Benchmark for BaFe2As2 (I4/mmm)

Highest zone-center phonon (calculated without LO-TO splitting). Calculations give 262 cm⁻¹ with r2SCAN meta-GGA. Experiment gives 260 cm⁻¹ (ThCr2Si2-type, single crystal, Raman scattering) and 268 cm⁻¹ (tetragonal ThCr2Si2-type, paramagnetic, single crystal, 140 K, Raman scattering).